Simulation summary

According to r2SCAN, Al3As2Sb (I-4m2) has a V/N of 25 Å³ per atom.

According to r2SCAN, Sn3PbS4 (Pm-3m) has a V/N of 25 Å³ per atom.

At the PBE level, Zr3NbC4 (R-3m) shows a V/N of 13 Å³ per atom.

At the non-SCC DFTB (tight binding) level, orthorhombic tridymite (SiO2) (C222_1) shows a V/N of 14 Å³ per atom. In experiments on SiO2 (C2221), the volume is 15.08 Å³/atom (diffraction).

According to PBE+D3(BJ), Sb2SSeTe (R3m) has a V/N of 27 Å³ per atom.

According to GFN1-xTB (tight binding), Si3C5 (P-43m) has a V/N of 10 Å³ per atom.

According to r2SCAN, TiMoN (I41md) has a V/N of 12 Å³ per atom.

According to PET-OMat-S (machine-learned potential), C (Fd-3m) has a V/N of 6 Å³ per atom. In the lab, it shows a volume of 5.67 Å³/atom (313 K, diffraction).

According to PBE, HfTiSiGeO8 (I-4m2) has a V/N of 11 Å³ per atom.

At the PBEsol level, ScAl3O6 (R3) shows a V/N of 9 Å³ per atom.

At the PBEsol+D3(BJ) level, NaBiF4 (R-3m) shows a V/N of 15 Å³ per atom.

At the PET-OMat-S (machine-learned potential) level, ScHfCo2 (Fm-3m) shows a V/N of 16 Å³ per atom.

According to GFN1-xTB (tight binding), Sn3Si2Ge (I-4m2) has a V/N of 28 Å³ per atom.

According to PET-OMAD-S (machine-learned potential), D022 ZrAl3 has a V/N of 17 Å³ per atom.

At the PET-MAD-S 1.6 (machine-learned potential) level, ScB12 (Fm-3m) shows a V/N of 8 Å³ per atom. Measurements on it find a volume of 7.80 Å³/atom (diffraction).

At the r2SCAN level, GaBN2 (P3m1) shows a V/N of 9 Å³ per atom.

According to PBE, ZnInAlS4 (R3m) has a V/N of 21 Å³ per atom.

At the PBEsol level, wurtzite AlAs (P6_3mc) shows a V/N of 23 Å³ per atom. In experiments on AlAs (F-43m), the volume is 22.67 Å³/atom (diffraction).

At the PBEsol level, In4PAs2Sb (Cmmm) shows a V/N of 23 Å³ per atom.

According to EAM (force field), L10 AgPd (P4/mmm) has a V/N of 16 Å³ per atom.

According to PBE, LaGa2 (P6/mmm) has a V/N of 24 Å³ per atom. Experimentally, it has a volume of 23.79 Å³/atom (diffraction).

At the PBEsol level, NbNiSi (F-43m) shows a V/N of 15 Å³ per atom.

At the PBE level, MgZnSe2 (P3m1) shows a V/N of 25 Å³ per atom.

At the MACE-MPA-0 (machine-learned potential) level, Pt6Si3Ge (C2/m) shows a V/N of 16 Å³ per atom.